First-principles data

NiTi2O5 in Cmcm, (110) surface by r2SCAN => r2SCAN E$_{ad}$(CO) -0.643 eV
ThRh2Si2 in I4/mmm by r2SCAN => heat of formation -1.1 eV/atom
ScInSe2 in R-3m by r2SCAN+rVV10 => mass per unit volume 5.26 g cm⁻³, E$_{hull}$ (compound itself excluded from the hull) 35 meV per atom, energy of cohesion 4.42 eV/atom
SrB$_4$ in P4/mbm, No. 127, no spin by r2SCAN+rVV10 => mass per unit volume 3.85 g cm⁻³, energy of cohesion 5.83 eV/atom, density of states at the Fermi level 0.132 per eV per atom
cesium metavanadate (CsVO$_3$) in Pbcm, No. 57 by r2SCAN => mean atomic volume 19 Å^3/atom [experimental value: volume = 19.11 Å³/atom (diffraction)]
InGaO$_2$ in R-3m, No. 166 by r2SCAN+rVV10 => net spin moment 0.0 μ_B/atom
Sr$_2$Pd$_4$Zn$_5$ in Fmmm, No. 69, (130) slab by r2SCAN => specific surface energy 1.0 J m⁻²
Ca$_3$Y in P4/nmm, No. 129 by r2SCAN+rVV10 (remark: the magnetic order is undecided) => maximum atomic magnetic moment μ$_{max}$ 0.22 Bohr magnetons, spontaneous magnetization 0.04 T, magnitude of the spin polarization at the Fermi level 25 %, energy of the lowest non-ferromagnetic order relative to the ferromagnetic state 1 meV per magnetic atom